According to HSE06, orthorhombic InGa<sub>2</sub>P<sub>2</sub>As [#44] has a computed bandgap of 1.51 eV.

At the vdW-DF2 level, Zr5Cu2Ga [I4/mmm] shows a computed bandgap of 0.00 eV.

According to r²SCAN, orthorhombic BaAgCuSe<sub>2</sub> [#67] has a computed bandgap of 1.28 eV.

At the HSE12s level, Ag8Sn [I4/mmm] shows a computed bandgap of 0.00 eV.

At the PBEsol level, a (100) slab of tetragonal Mg<sub>2</sub>SnSiAs<sub>4</sub> [#82] (9.0 Å thick) shows a computed bandgap of 0.93 eV.

According to HISS, a (110) slab of tetragonal ordered Ge<sub>0.75</sub>Si<sub>0.25</sub> [#122] (4.0 Å film with H-terminated surfaces) has a computed bandgap of 3.12 eV.

At the LDA level, a (110) slab of tetragonal Ca<sub>2</sub>YZn<sub>3</sub> [#123] (10.1 Å thick) shows a computed bandgap of 0.00 eV.

According to PBEsol+D3(BJ), orthorhombic Li<sub>2</sub>GeS<sub>3</sub> [#44] has a computed bandgap of 1.22 eV.

According to HSE06, VCr2Mn3 [P4/mmm] has a computed bandgap of 0.00 eV.

According to PBEsol, SrHg2InSb [C2/m] has a computed bandgap of 0.00 eV.

According to HSE06, a (11-20) film of CuFeSb (about 8 Å thick, with Pd for the outermost Cu) has a computed bandgap of 0.00 eV.

According to LDA, Rh2Sn [Pnma] has a computed bandgap of 0.00 eV.

According to r2SCAN+D3(BJ)-ATM, a (001) slab of monoclinic VAlO<sub>3</sub> [#11] (14.0 Å thick) (remark: not the ground state) has a computed bandgap of 0.88 eV.

According to HSE03+SOC, a (100) slab of monoclinic ordered InSe<sub>0.5</sub>S<sub>0.5</sub> [#10] (18.5 Å thick) has a computed bandgap of 0.00 eV.

According to rev-vdW-DF2, a (100) slab of orthorhombic Co<sub>3</sub>Ni [#59] (7.9 Å thick) has a computed bandgap of 0.00 eV.

At the PBEsol level, a (010) slab of orthorhombic Sc<sub>6</sub>Zn<sub>5</sub>Sn [#65] (7.1 Å thick) shows a computed bandgap of 0.00 eV.

According to rVV10, Ca2HgBr6 [C2/m] has a computed bandgap of 1.59 eV.

According to HSE06, a (100) slab of monoclinic PtPd<sub>3</sub>P [#12] (10.9 Å thick) has a computed bandgap of 0.00 eV.

At the HSE06 level, a (100) slab of orthorhombic HfPd<sub>2</sub>Cu [#59] (6.8 Å thick) shows a computed bandgap of 0.00 eV.

At the LDA level, a (110) slab of tetragonal Ti<sub>2</sub>TaSn [#123] (9.6 Å thick) shows a computed bandgap of 0.00 eV.

At the PBEsol level, a (10-10) slab of hexagonal TiRuP [#189] (5.4 Å thick) shows a computed bandgap of 0.00 eV. In experiments on bulk TiRuP (P-62m), the band gap is 0 eV (a metal, no gap).

According to HSE06, the (010) surface of Ni5Si [Cmmm] (15.3 Å film) has a computed bandgap of 0.00 eV.

At the HSEsol level, MgY4Zn2Al [R-3m] shows a computed bandgap of 0.00 eV.

At the PBEsol level, monoclinic CdMg<sub>5</sub>Te<sub>6</sub> [#8] shows a computed bandgap of 1.96 eV.

According to HISS, a (110) slab of tetragonal YSc<sub>4</sub>Pd<sub>5</sub> [#123] (4.7 Å thick) has a computed bandgap of 0.00 eV.

According to HSEsol, rhombohedral MnPt<sub>3</sub>O<sub>8</sub> [#166] (remark: not the ground state) has a computed bandgap of 2.49 eV.

At the HSE06 level, tetragonal Rb<sub>2</sub>K<sub>2</sub>Mg<sub>4</sub>Bi<sub>3</sub>Sb [#107] shows a computed bandgap of 1.14 eV.

According to GW (G0W0 from r2SCAN), a two-dimensional (2D) nanosheet of orthorhombic Sc<sub>2</sub>O<sub>2</sub>ClBr [#25] (1 monolayer) has a computed bandgap of 7.13 eV.

According to HISS, a (11-20)-oriented film of LiYbPb (around 10 Å in thickness) has a computed bandgap of 0.00 eV.

At the HSE06 level, orthorhombic ordered CdS<sub>0.6</sub>Te<sub>0.4</sub> [#44] shows a computed bandgap of 1.09 eV. When CdS0.6Te0.4 (alloy) is measured, the optical gap is 1.54 eV (film, direct allowed transition, Tauc plot).

According to PBEsol, a (10-10) slab of trigonal Pb<sub>2</sub>CdSe<sub>2</sub>Te [#164] (11.1 Å thick) has a computed bandgap of 0.63 eV.

According to HSEsol, the (11-20) surface of LaY4Se5 [R-3m] (4.0 Å film) has a computed bandgap of 0.00 eV.